Computed values

crystal	symmetry	case	theory	remark	result	experimental value
rutile SnO2	-	-	DFT-r2SCAN	-	bulk modulus 208 GPa	bulk modulus 212.3 GPa (rutile)
CuGa4AlTe8	P-42m	-	DFT (LDA)	-	lowest optical phonon at the zone centre (negative if imaginary) 42.29 cm⁻¹	-
MgHgSe2	I-42d	+2% uniaxial strain along [001], other dimensions held	DFT-HSE06	-	lowest optical phonon at the zone centre (negative if imaginary) 33.60 cm⁻¹	-
B2NP	P-4m2	-	mBEEF	-	mean electron mass 0.32 m_e	-
ZnBeSe2	I-42d	-	DD-RSH-CAM	-	calculated band gap 3.99 eV	-
MgSc2ZrN4	I-42m	-	r²SCAN+D3(BJ)-ATM	-	volume 14.3 Å³/atom	-
W2SiGe	Cmmm	-	DFT-PBEsol	-	density of states within about 0.2 eV of the Fermi level 0.671 states/eV per atom; mean Fermi velocity 6.548 10⁵ m/s	-
WTi2TaC4	R3m	-	r²SCAN+SOC	-	calculated band gap 0.00 eV	-
TaNiGa	F-43m	-2% biaxial strain in the (001) plane	DFT-HSE06	-	lowest optical phonon at the zone centre (negative if imaginary) 196.6 cm⁻¹	-
Au3NbTe4	P-43m	-1% biaxial strain in the (110) plane	DFT-r2SCAN	without LO-TO splitting	top optical phonon 227 cm-1	-
As4Se3	R-3m	at 6 GPa	r²SCAN+D4	-	calculated band gap 0.00 eV	-
Ga4SnAs2Se	I-42m	-	SevenNet-l3i5+D3(BJ) (machine-learned potential)	-	elastic constant C44 16.99 GPa; Poisson's ratio (Hill average) 0.381; longitudinal speed of sound in a polycrystal 3.958 km/s; transverse speed of sound in a polycrystal 1.736 km/s; elastic Debye temperature 199.7 K	-
Ga2AlBP4	R3m	-0.75% biaxial strain in the (11-20) plane	DFT-r2SCAN	-	strain normal to the (11-20) plane 0.453 %	-
KN3	R-3m	-	SCAN+rVV10	-	hole mass (harmonic mean over directions) 2.158 m_e	-
Mo2MnVPt4	Cmmm	on the lattice of Ta2MnVPt4	MS-B86bl	doubtful	net moment 0.32 μB/atom	-
Na4RaP2	R-3m	-2% uniaxial strain along [1-100]	PET-MAD-S 1.6+D3(BJ) (machine-learned potential)	-	energy relative to the unstrained cell 2.071 meV/atom; uniaxial stress, positive in tension -1.336 GPa	-
Co4NbV3	I4/mmm	-	HSEsol	without LO-TO splitting	top optical phonon 337 cm-1	-
Hg4STe3	Cm	on the lattice of Cd4STe3	PET-OMat-S (machine-learned potential)	without LO-TO splitting	top optical phonon 231 cm-1	-
YNbO4	F-43m	-	DFT-HSE06	-	calculated band gap 6.12 eV	YNbO4 (C2/c): optical gap 4.3 eV (luminescence excitation spectrum)
Hf2SiO	P63/mmc	-	DFT (LDA)	-	energy of formation -1.65 eV/atom	-
Pt2NiAl3	R3m	+1% biaxial strain in the (11-20) plane	DFT-HSE06	-	density of states within about 0.2 eV of the Fermi level 0.352 states/eV per atom; energy relative to the unstrained cell 1.039 meV/atom; mean in-plane stress, positive in tension 0.854 GPa	-
Ti5Si	R32	-	WC	-	energy of formation -0.32 eV/atom	-
CuS	F-43m	-	rev-vdW-DF2	-	volume 17.4 Å³/atom	CuS (P63/mmc): volume 16.96 Å³/atom (295 K, diffraction)
Ba3CaSe4	P4/mmm	-3% uniaxial strain along [110]	DFT-PBEsol	-	static permittivity 20.3	-
CoNi2Ga	P4/mmm	-2% uniaxial strain along [001]	r²SCAN+rVV10	-	volume 11.2 Å³/atom	-
Al5N2P2Sb	R3m	+1.5% uniaxial strain along [11-20]	DFT-PBEsol	-	volume 17.2 Å³/atom	-
Ta3Se	Pm-3n	-	DFT-HSE06	-	volume 17.1 Å³/atom	-
ZrNiCuAl	P-3m1	-	PET-OMat-S (machine-learned potential)	-	volume 15.1 Å³/atom	-
Sr2CdSb2	Cmc21	-0.5% uniaxial strain along [001]	DFT-HSE06	-	volume 34.0 Å³/atom	-
TiCr2Mn	F-43m	-	DFT-r2SCAN	-	volume 12.0 Å³/atom	-
LaScGa4	P6/mmm	-	DFT-r2SCAN	-	density of states within about 0.2 eV of the Fermi level 0.577 states/eV per atom; Drude plasma energy (mean over directions) 4.131 eV; Drude plasma energy (in the basal plane) 4.230 eV; Drude plasma energy (along c) 3.925 eV; resistivity times mean free path, ρλ (mean over directions) 14.81 10⁻¹⁶ Ω m²; resistivity times mean free path, ρλ (in the basal plane) 15.11 10⁻¹⁶ Ω m²	-
BaAu2B2	I4/mmm	-	DFT-r2SCAN	-	volume 19.7 Å³/atom	-